DFT results

[r2SCAN meta-GGA] ordered Mg0.75Cd0.25Te (P-4m2, tetragonal) (remark: without LO-TO splitting): highest optical phonon frequency at Γ = 282 cm-1
[r2SCAN meta-GGA] SnSi4O9 (C2, monoclinic) (remark: without LO-TO splitting): highest optical phonon frequency at Γ = 1104 cm-1
[PET-OMat-S (machine-learned potential)] Pb3MgSnTe5 (R3m, rhombohedral) (remark: without LO-TO splitting): highest optical phonon frequency at Γ = 201 cm-1
[r2SCAN meta-GGA] Sr2NbO4 (I4/mmm, tetragonal), +2% [110] uniaxial strain (remark: without LO-TO splitting): highest optical phonon frequency at Γ = 612 cm-1
[DFT (PBEsol)] SrCaNI (R-3m, rhombohedral) (remark: without LO-TO splitting): highest optical phonon frequency at Γ = 438 cm-1
[HSE06+D3(BJ)] ordered In0.75Ga0.25S (R3m, rhombohedral) (remark: without LO-TO splitting): highest optical phonon frequency at Γ = 326 cm-1
[GAM] Ta2Mo (P4/nmm, tetragonal) (remark: without LO-TO splitting): highest optical phonon frequency at Γ = 252 cm-1
[r2SCAN meta-GGA] BaSr2O3 (P-3m1, trigonal) (remark: without LO-TO splitting): highest optical phonon frequency at Γ = 433 cm-1
[r2SCAN meta-GGA] PdAuIn2 (P4/mmm), at 15 GPa (remark: without LO-TO splitting): highest optical phonon frequency at Γ = 184 cm-1
[DFT (PBEsol)] Ba2Ga3Si (P6/mmm), -3% biaxial strain in the (11-20) plane, other dimensions held (remark: without LO-TO splitting): highest optical phonon frequency at Γ = 348 cm-1
[PET-OMat-S (machine-learned potential)] Mg2ZnS3 (Cc, monoclinic) (remark: without LO-TO splitting): highest optical phonon frequency at Γ = 340 cm-1
[r2SCAN+D3(BJ)] Cu2SiO3 (Cmc21, orthorhombic), +0.8% (100) biaxial strain (remark: without LO-TO splitting): highest optical phonon frequency at Γ = 1146 cm-1
[N12] Rb2AgAuTe2 (P-6m2, hexagonal) (remark: without LO-TO splitting): highest optical phonon frequency at Γ = 139 cm-1
[WC] K4H2ClBr (P2/m), at 6 GPa (remark: without LO-TO splitting): highest optical phonon frequency at Γ = 828 cm-1
[rVV10] C2F4 (P21/c), at 4 GPa (remark: without LO-TO splitting): highest optical phonon frequency at Γ = 1856 cm-1
[DFT-LDA] B1 barium oxide, pressure: 8 GPa (remark: without LO-TO splitting): highest optical phonon frequency at Γ = 125 cm-1; vs experimental value: BaO (Fm-3m) at ambient pressure: highest zone-centre phonon 146 cm⁻¹ (infrared TO mode)
[DFT (PBEsol)] In2BiTe (R-3m, rhombohedral) (remark: without LO-TO splitting): highest optical phonon frequency at Γ = 113 cm-1
[DFT (PBEsol)] Hf2Au3Rh (P4mm) (remark: without LO-TO splitting): highest optical phonon frequency at Γ = 171 cm-1
[HSE06 hybrid DFT] ZrNi6Al (P4/mmm) (remark: without LO-TO splitting): highest optical phonon frequency at Γ = 325 cm-1
[MACE-MPA-0 (machine-learned potential)] TiMo2Al (F-43m, cubic) (remark: without LO-TO splitting): highest optical phonon frequency at Γ = 340 cm-1
[HSE06 hybrid DFT] CaAl2Ge2 (P-3m1, trigonal) (remark: without LO-TO splitting): highest optical phonon frequency at Γ = 326 cm-1
[r2SCAN meta-GGA] Ba2Ir2CoRhB4 (C222, orthorhombic) (remark: without LO-TO splitting): highest optical phonon frequency at Γ = 730 cm-1
[PET-OMAD-S (machine-learned potential)] KRb2Cu3P2 (R-3m, rhombohedral) (remark: without LO-TO splitting): highest optical phonon frequency at Γ = 366 cm-1
[r2SCAN meta-GGA] magnesium boron nitride (P4/mmm, tetragonal), Pmmm initial structure (remark: without LO-TO splitting): highest optical phonon frequency at Γ = 1778 cm-1
[PET-OMat-S (machine-learned potential)] Ta2SiP (P4mm, tetragonal) (remark: without LO-TO splitting): highest optical phonon frequency at Γ = 334 cm-1
[r2SCAN meta-GGA] ordered K1.5Rb0.5AuSb (Pm, monoclinic) (remark: without LO-TO splitting): highest optical phonon frequency at Γ = 177 cm-1
[r2SCAN meta-GGA] ordered AlP0.25As0.25Sb0.5 (R3m, rhombohedral) (remark: without LO-TO splitting): highest optical phonon frequency at Γ = 424 cm-1
[HSE06 hybrid DFT] Ti3Cu3SiGe2 (P-62m, hexagonal) (remark: without LO-TO splitting): highest optical phonon frequency at Γ = 384 cm-1
[DFT-LDA] Zr2TiPt (P4/mmm, tetragonal), fixed Zr2TiNi cell (remark: without LO-TO splitting): highest optical phonon frequency at Γ = 284 cm-1
[PET-OMAD-S+D3(BJ) (machine-learned potential)] Ga7As6Sb (R3m, rhombohedral) (remark: without LO-TO splitting): highest optical phonon frequency at Γ = 273 cm-1
[DFT (PBEsol)] silica (P21, monoclinic), pressure: 16 GPa (remark: without LO-TO splitting): highest optical phonon frequency at Γ = 1285 cm-1; vs experimental value: SiO2 (rutile (stishovite), P42/mnm) at ambient pressure: highest zone-centre phonon 967 cm⁻¹ (Raman scattering)
[rev-vdW-DF2] HgSbAs (P3m1) (remark: without LO-TO splitting): highest optical phonon frequency at Γ = 184 cm-1